DFT results

HSE06 with spin-orbit coupling gives orthorhombic BaHgS2 (Pmc21, #26) (on the r2SCAN+rVV10 structure) a calculated electronic band gap of 1.94 eV.
BEEF-vdW gives rhombohedral SnP2S6 (R3, #146) a calculated electronic band gap of 1.16 eV. Experimentally, it has a band gap of 2.3 eV (layered rhombohedral R3, single crystal, UV-Vis-NIR transmission).
HSE06+D3 gives monoclinic TlGaSe2 (C2/c) (remark: D3 may have made this false; it relaxed far from the starting structure) a calculated electronic band gap of 1.96 eV. Measurements on it find a band gap of 1.95 eV (monoclinic, indirect).
rVV10 predicts that cubic Cs2AgBiBr6 (Fm-3m, #225) has a calculated electronic band gap of 1.19 eV. Experiment gives Cs2AgBiBr6 (Fm-3m) a band gap of 2.19 eV (double perovskite).
BLYP predicts that pyrite-type RhSe2 (Pa-3) has a calculated electronic band gap of 0.00 eV. When RhSe2 (phase not stated) is measured, the optical gap is 0.6 eV (300 K, direct).
HSEsol gives orthorhombic Sr2(VO)3(SeO3)5 (Pnma, #62) a calculated electronic band gap of 3.91 eV.
r2SCANh gives orthorhombic Ba2YGaTe5 (Cmc21, #36) (on the r2SCAN+rVV10 structure) a calculated electronic band gap of 1.17 eV. Experimentally, Ba2YGaTe5 (Cmc21) has a band gap of 1.08 eV (powder, diffuse reflectance).
PBEsol-1/2 predicts that rock-salt BaS (Fm-3m) (on the r2SCAN+rVV10 structure) has a calculated electronic band gap of 3.98 eV. Experiment gives it a band gap of 3.81 eV (an indirect gap, at an unstated temperature).
B3LYP predicts that monoclinic K3Nb2AsSe11 (Cc, #9) (remark: it relaxed far from the starting structure) has a calculated electronic band gap of 2.45 eV.
B3LYP gives iridarsenite (IrAs2) (P21/c, #14) (on the r2SCAN structure) a calculated electronic band gap of 1.67 eV. Measurements on IrAs2 (P21/c) find an optical gap of 1.0 eV (300 K, direct, approximate).
DD-r2SCANH with spin-orbit coupling gives alpha-Cd3P2 (P42/nmc, #137) (on the r2SCAN structure) a calculated electronic band gap of 0.70 eV. In the lab, it shows a band gap of 0.55 eV (bulk).
LC-ωPBE predicts that Ti4O7 (P-1) (on the r2SCAN+U structure) has a calculated electronic band gap of 6.73 eV. In the lab, Ti4O7 (phase not stated) shows an optical gap of 0.25 eV (low-temperature phase, absorption onset near 5 um, optical absorption onset).
r2SCAN0 predicts that β-LiGaO2 (on the r2SCAN structure) has a calculated electronic band gap of 6.19 eV. As measured, LiGaO2 (Pna21) has a band gap of 5.6 eV (orthorhombic).
DFT-HSE06 predicts that triclinic KSbSe2 (P-1, #2) has a calculated electronic band gap of 1.89 eV.
BEEF-vdW predicts that orthorhombic Tl3PS4 (Pnma, #62) has a calculated electronic band gap of 2.49 eV. Experimentally, it has a band gap of 2.2 eV (from P K emission and absorption edges, error 0.3 eV, X-ray emission and absorption).
DFT-PBE gives cubic CaF2 (Fm-3m, #225) a calculated electronic band gap of 7.14 eV. In experiments on it, the band gap is 12.0 eV (fluorite).